First-principles data

Within r2SCAN+rVV10, type-I clathrate K₄Si₂₃ is found to have a volume per atom of 20 A^3/atom. Experiment gives it a volume of 20.24 Å³/atom (diffraction).